[PET-OMAD-S (machine-learned potential)] WPt (space group Pmma): G_Hill = 147.1 GPa, polycrystalline Young's modulus (Hill) = 380.6 GPa, Poisson's ratio (Voigt–Reuss–Hill average) = 0.293, polycrystalline longitudinal elastic wave velocity vl = 4.906 km s⁻¹, S-wave velocity of the polycrystalline material = 2.653 km s⁻¹, Debye temperature from elastic constants = 357.1 K
[r2SCAN+D4] monoclinic ZnBa2O2Br2 (space group C2/m, No. 12): computed band-gap energy = 4.34 eV
[DFT-r2SCAN] tetragonal HgAg2GeTe4 (space group I-4, No. 82): a = 6.422 Å, lattice constant c = 12.54 Å, density = 6.416 g/cm³, average nearest-neighbor distance = 2.694 Å, smallest first-neighbour distance of germanium = 2.626 Å, longest center-to-vertex distance in the Ge coordination polyhedron = 2.626 Å
[DFT-PBEsol] cubic SnZnNiCo (space group F-43m, No. 216): density = 9.529 g/cm³, average nearest-neighbor distance = 2.575 Å, a = 5.947 Å, ⟨d⟩ from the Sn site to its 12 NNs = 2.708 Å
[DFT-PBEsol] rhombohedral AlCrF6 (space group R-3, No. 148): atomic volume = 11.4 Å3/atom
[DFT-r2SCAN] monoclinic MnAu2 (space group C2/m, No. 12): density = 14.85 g/cm³, average nearest-neighbor distance = 2.775 Å, average distance from Mn to its 12 nearest neighbors = 2.911 Å [expt.: MnAu2 (body-centred tetragonal, I4/mmm): density 15.33 g/cm³ (powder, Debye-Scherrer X-ray diffraction)]
[HSEsol] orthorhombic MoWTaAg (space group Pmmm, No. 47) (remark: without LO-TO splitting): top zone-centre optical mode = 258 cm-1
[HSE12s] GaMoO4F (space group P4/nmm), at 12 GPa: lowest optical phonon frequency at Γ (imaginary shown as negative) = -141.6 cm-1
[DFT-PBEsol] rhombohedral Ni3C (space group R-3c, No. 167), -1% uniaxial strain parallel to [11-20]: atomic volume = 9.5 Å3/atom
[DFT-r2SCAN] tetragonal Ag3ZnCa6Ba2 (space group I4mm, No. 107): near-Fermi-level density of states (DOS, window half-width ≈ 0.4 eV) = 0.828 states/eV per atom, maximum zone-centre vibrational frequency of the computational cell = 179.3 cm-1, BaCa3Zn2–BaCa3Ag2 mixing energy (P4mm endmembers as reference) = 3.768 meV/atom
[PET-OMat-S (machine-learned potential)] triclinic Ga3NPBi (space group P1, No. 1): atomic volume = 20.4 Å3/atom
[DFT-PBEsol] tetragonal Al3Rh4W (space group P4/mmm, No. 123): lowest optical phonon frequency at Γ (imaginary shown as negative) = 84.67 cm-1, phonon-limited in-plane resistivity ρab at 300 K = 12.64 uOhm cm, phonon-induced electrical resistivity in the c direction at 300 K = 9.540 uOhm cm, EPC constant λ = 0.252, 300 K electron mean free path = 25.62 nm
[DFT-HSE06] trigonal VNbHfN3 (space group P312, No. 149): computed band-gap energy = 0.00 eV
[optB88-vdW] rock salt ScSe (space group Fm-3m, No. 225): atomic volume = 20.5 Å3/atom [expt.: volume 20.09 Å³/atom (diffraction)]
[DFT-r2SCAN] tetragonal AuVTi2 (space group P42/mmc, No. 131): atomic volume = 15.6 Å3/atom
[DFT-PBEsol] 2H-Si0.5Ge0.5, applied [11-20]–[0001] shear of +3.6%: computed band-gap energy = 0.22 eV [expt.: Si0.5Ge0.5 (alloy, amorphous): optical gap 1.45 eV (film, hydrogenated a-Si,Ge:H, about 50 at.% Ge, glow discharge, Tauc plot)]